Simulation summary

Experiment gives HfRh (Pm-3m) a volume of 16.80 Å³/atom (diffraction). At the HSE06+D3 level, HfRh (Pm-3m) shows a V/N of 16.6 Å3/atom.
Experimentally, Na3VB6O13 (P212121) has a volume of 10.77 Å³/atom (273 K, diffraction). At the HSE06+D3 level, Na3VB6O13 (P212121, no. 19) shows a V/N of 10.3 Å3/atom.
Experiment gives ScCo2 (Fd-3m) a volume of 13.63 Å³/atom (diffraction). At the rev-vdW-DF2 level, ScCo2 (Fd-3m, no. 227) shows a V/N of 13.3 Å3/atom.
When Bi2WO6 (Pca21) is measured, the volume is 13.55 Å³/atom (diffraction). At the optB86b-vdW level, orthorhombic Bi2WO6 (Pca21, no. 29) shows a V/N of 13.7 Å3/atom.
Experimentally, Sr2(VO)3(SeO3)5 (Pnma) has a volume of 14.57 Å³/atom (293 K, diffraction). At the PBE+U level, Sr2(VO)3(SeO3)5 (Pnma) shows a V/N of 15.3 Å3/atom.
In experiments on Bi2Fe4O9 (Pbam), the volume is 13.43 Å³/atom (diffraction). At the DFT-PBE level, Bi2Fe4O9 (Pbam) shows a V/N of 14.0 Å3/atom.
Experiment gives SnF4 (I4/mmm) a volume of 13.01 Å³/atom (diffraction). At the BEEF-vdW level, SnF4 (I4/mmm, no. 139) shows a V/N of 14.9 Å3/atom.
In experiments on Rh2VSn (I4/mmm), the volume is 15.04 Å³/atom (diffraction). At the BLYP level, Rh2VSn (I4/mmm) shows a V/N of 16.2 Å3/atom.